Computed values

| compound | space group | functional | volume [Å³ per atom] | experiment |
|---|---|---|---|---|
| Li₂VCl₆ | P3̄1m | r2SCAN | 19.9 | - |
| PtTl2 | I4/mcm | r2SCAN | 22.6 | volume 21.58 Å³/atom (diffraction) |
| NiRu2Be2Ge | P-3m1 | r2SCAN | 11.1 | - |
| MgTe (magnesium telluride) | P6₃/mmc | r2SCAN+rVV10 | 31.4 | MgTe (P63mc): volume 33.00 Å³/atom (diffraction) |
| rutile-type ZrO2 | P42/mnm | r2SCAN+rVV10 | 12.8 | ZrO2 (P21/c): volume 11.73 Å³/atom (298 K, diffraction) |
| Li₂MgGa | Fm3̄m | r2SCAN | 16.4 | - |
| Cs₃H(SH)₂ | C2 | r2SCAN+rVV10 | 26.8 | - |
| K₄ZnBeO₄ | I222 | r2SCAN | 15.3 | - |
| Ac₂CoFeO₆ | C2/m | r2SCAN+U | 12.4 | - |
| ramsdellite titanium dioxide | - | r2SCAN | 11.3 | volume 11.43 Å³/atom (diffraction) |
| BaPb₂P₂ | P6₃/mmc | r2SCAN+rVV10 | 33.1 | - |
| ZnInAlS₃ | R3m | r2SCAN | 20.3 | - |
| Cs2Zr3O7 | P-421m | r2SCAN+rVV10 | 22.4 | - |
| Hg₃BeF₄ | I4̄ | optB86b-vdW | 19.8 | - |
| Au₄Sn₅ | Imm2 | r2SCAN+rVV10 | 23.8 | - |
| Cs₂MnGeCl₆ | Amm2 | HSE06+D3 | 27.9 | - |
| Cd₄B₆O₁₂S | I4̄3m | r2SCAN | 10.9 | - |
| K₂MgSnI₆ | P312 | r2SCAN+rVV10 | 41.1 | - |
| TlGe3TeI5 | Pm | optB86b-vdW | 35.8 | - |
| HfZr₂N₃ | I4/mmm | r2SCAN | 11.9 | - |
| Na5Ba2O | I-4m2 | r2SCAN+rVV10 | 38.7 | - |
| AcI₃ (actinium iodide) | Cmcm | r2SCAN+rVV10 | 41.2 | - |
| MgPd₂Sn₂ | P3̄m1 | r2SCAN | 19.7 | - |
| Mo2H3 | P-4m2 | r2SCAN | 8.0 | - |